Calculated properties

formula & symmetry & system & theory & volume [Å³ per atom] & measured \\
\hline
TiF4 & I4/mmm & - & r²SCAN & 12.2 & - \\
BTO (BaTiO$_{3}$) & #57 & nonmagnetic calculation & r2SCAN+rVV10 & 15.6 & BaTiO3 (R3m): volume 12.84 Å³/atom (diffraction) \\
NiBiBa$_{2}$O$_{6}$ & #225 & - & r2SCAN+U & 13.9 & - \\
triuranium disilicide (U$_{3}$Si$_{2}$) & #127 & - & r²SCAN & 21.9 & - \\
LiTlO2 & I41/amd & - & r²SCAN & 11.9 & - \\
TiAu$_{2}$PdO$_{6}$ & #2 & - & rev-vdW-DF2 & 11.9 & - \\
NbAg$_{3}$Te$_{4}$ & #215 & - & r2SCANh & 33.4 & - \\
BeHo$_{2}$BaO$_{5}$ & #127 & - & r²SCAN & 12.4 & - \\
ScAlCS & P63mc & - & r²SCAN & 14.9 & - \\
BiIn11Ge12O42 & P-3m1 & - & r²SCAN & 10.6 & - \\
Mg4Cu3Sn4 & P-4m2 & - & r²SCAN & 21.1 & - \\
AlAgSeS & #156 & - & r2SCAN+rVV10 & 19.6 & - \\
lithium hexafluoroplumbate (Li$_{2}$PbF$_{6}$) & #136 & - & r2SCAN+rVV10 & 11.6 & - \\
calcium magnesium metasilicate (CaMgSi$_{2}$O$_{6}$) & #1 & - & r²SCAN & 11.9 & CaMgSi2O6 (C2/c): volume 10.96 Å³/atom (297 K, diffraction) \\
CaP$_{2}$O$_{4}$F$_{4}$ & #15 & - & r²SCAN & 14.3 & - \\
NaNbMoO6 & Ima2 & - & r2SCAN+U & 15.6 & - \\
SnGeS2 & Cmc21 & - & rev-vdW-DF2 & 23.5 & - \\
NbTlO$_{4}$ & #13 & - & r²SCAN & 12.8 & - \\
Ba2NbO4 & I4/mmm & - & r2SCAN+rVV10 & 15.9 & - \\
AgBaSb & #194 & - & r²SCAN & 31.8 & volume 30.99 Å³/atom (diffraction) \\
Ni$_{2}$MgY$_{2}$ & #127 & - & r²SCAN & 20.2 & - \\
Ir$_{2}$ScSi$_{2}$ & #139 & - & r²SCAN & 15.6 & - \\
PtLaGe & #109 & - & r²SCAN & 23.1 & - \\
NaRuAs & P4/nmm & - & r2SCAN+rVV10 & 18.8 & - \\
PdCoLa$_{2}$ & #38 & - & r²SCAN & 24.3 & - \\
PdAcSi$_{3}$ & #107 & - & r²SCAN & 19.3 & - \\
Cd2P2O7 & C2/m & - & r2SCAN+rVV10 & 12.3 & Cd2P2O7 (P-1): volume 12.12 Å³/atom (292 K, diffraction) \\
MgCs$_{3}$Cl$_{5}$ & #140 & - & r2SCAN+rVV10 & 33.8 & - \\
In$_{2}$BeS$_{4}$ & #11 & - & r2SCAN+rVV10 & 21.1 & - \\
CuZrSi$_{2}$ & #129 & - & r²SCAN & 15.5 & - \\
Tl2PbSe2 & P-3m1 & - & HSE06+D3 & 29.8 & - \\
YSiAs$_{2}$F$_{13}$ & #1 & - & r²SCAN & 13.7 & - \\